Computed values

AuSn (P2₁/m, monoclinic) was studied in MACE-MPA-0 (machine-learned potential), where its volume equals 22.9 Å³/atom. In the lab, AuSn (P63/mmc) shows a volume of 22.35 Å³/atom (diffraction).
Be2CdZnTe4 (I-4) was studied in r2SCAN, where its lowest optical phonon at the zone centre (negative if imaginary) equals 58.56 cm⁻¹, its mean lattice thermal conductivity at 300 K equals 8.543 W/(m K), its lattice thermal conductivity across the c axis at 300 K equals 8.957 W/(m K), its lattice thermal conductivity along the c axis at 300 K equals 7.716 W/(m K) and its mean lattice thermal conductivity at 300 K with a single isotope of each element equals 8.875 W/(m K).
Within LDA, Al₆N₅P (P31m, trigonal) is found to have a calculated band gap of 3.19 eV.
Within r2SCAN, SrCaNCl (P6̄m2, hexagonal) is found to have a static dielectric constant of 13.1.
Nb2WC2 (R3m) was studied in PET-OMat-S (machine-learned potential), where its formation energy equals -0.39 eV/atom.
Within r2SCAN, BaAg2Se2 (I4/mmm) is found to have a calculated band gap of 1.16 eV.
MgAgScTe₃ (Cm, monoclinic) was studied in HSE03, where its volume equals 34.3 Å³/atom.
WRu₂Ni (I4/mmm, tetragonal) was studied in HISS, where its volume equals 13.1 Å³/atom.